Compound  Space group  Case  Functional  Remark  Result  observed
monoclinic ZrMoO5  C2/c, monoclinic  -  r2SCAN meta-GGA  -  E_f -2.7 eV/atom  -
Ca4Ga2N  I41/amd  -  PET-OMAD-S (machine-learned potential)  -  bulk modulus 46 GPa  -
ZrTiPt2Si2  R3m  (11-20) surface, 8.4 Å film  HSE12s  doubtful: it includes the strain energy of another functional's geometry  γ_surf 2.3 J/m²  -
tetragonal Hf3Ru2Ni  P4/mmm, tetragonal  (110)-oriented surface, 4.5 Å film  DFT (PBEsol)  -  γ_surf 2.0 J/m²  -
teepleite (Na2H4BO4Cl)  -  -  r2SCAN+rVV10  -  computed max. energy gap near EF 5.522 eV; computed HOMO-LUMO energy gap ΔEHL 5.522 eV  -
trigonal CaMn2Bi2  P-3m1, trigonal  -  r2SCAN+rVV10  -  largest single-site spin moment (m_max) 4.428 μ_B  ordered moment = 3.85 μB (trigonal CaAl2Si2-type, for Mn, neutron diffraction)
monoclinic Al3BNP3  Cm, monoclinic  -  r2SCAN+D4  -  E_f -0.5 eV/atom  -
tetragonal Ba2CuGe2O7  P-421m, tetragonal  -  r2SCAN meta-GGA  -  atomic volume 16 Å^3/atom  -
La2Ru2Ga2C  -  thin (100)-oriented layer, about 13 Å thick (on the ordered crystal's own axes), with Si for the outermost Ga  HSE12s+SOC  -  computed bandgap energy 0.0 eV  -
chalcopyrite AgInSe2  I-42d  Sc substituting for Ag, 1 in 10  vdW-DF2  doubtful  total spin magnetic moment of the cell 0.293 μ_B; largest single-site spin moment (m_max) 0.092 μ_B  -
trigonal RuNiCu  P3m1, trigonal  Ag substitutional on Ru, 1 in 9  rev-vdW-DF2  -  near-Fermi-level density of states (DOS, window half-width ≈ 0.4 eV) 1.165 states/eV per atom  -
rhombohedral B4PAsSb2  R3m, rhombohedral  Ge substitutional on As, 1 in 4  DFT-LDA  -  computed max. energy gap near EF 0.487 eV; computed HOMO-LUMO energy gap ΔEHL 0.000 eV  -
Na2Nb2Se3Te  Cm  -  AM05  -  computed bandgap energy 0.5 eV  -
FeCo3Ni2  P-1  -  r2SCAN meta-GGA  -  near-Fermi-level density of states (DOS, window half-width ≈ 0.4 eV) 0.810 states/eV per atom; spin polarization near the Fermi level -66.65 %; largest single-site spin moment (m_max) 3.036 μ_B  -
rhombohedral CuIrS2  R-3m, rhombohedral  (11-20)-oriented surface, 3.6 Å film  r2SCAN meta-GGA  -  γ_surf 0.9 J/m²  -
rhombohedral Zr3C2  R-3m, rhombohedral  (11-20)-oriented surface, 8.3 Å film  DFT-LDA  doubtful: it includes the strain energy of another functional's geometry  γ_surf 2.9 J/m²  -